Calculated properties

LAK gives Sn4Se5S3 (space group Cm) (+2% (010) biaxial strain) a calculated minimum direct band gap of 0.884 eV.
GW (G0W0@PBE) predicts that rhombohedral BTO has a calculated minimum direct band gap of 4.743 eV. When BaTiO3 (P4mm) is measured, the smallest direct gap is 3.05 eV (298 K, optical absorption).
DFT-PBE predicts that MgCd2ZnO4 (space group Pm) has a calculated minimum direct band gap of 0.538 eV.
DFT-HSE06 gives SnSi2O6 (space group C2) (-3% uniaxial strain along [100]) a calculated minimum direct band gap of 5.452 eV.
GW (G0W0@PBE) gives cubic lithium antimonide (cell parameters taken from Li3Bi) a calculated minimum direct band gap of 2.775 eV. In experiments on Li3Sb (Fm-3m), the smallest direct gap is 3.1 eV (film, optical).
DFT-PBEsol predicts that a sheet of antimony sulfide (isotropic in-plane strain of +1.5%) has a calculated minimum direct band gap of 1.234 eV.
DFT-HSE06 gives GeSi3O8 (space group P3) a calculated minimum direct band gap of 6.774 eV.
GW (G0W0@PBE) gives 2H-tin(IV) sulfide (space group P-3m1) a calculated minimum direct band gap of 2.503 eV. In the lab, it shows a smallest direct gap of 2.88 eV (CdI2 type, single crystal, forbidden direct transitions, optical absorption).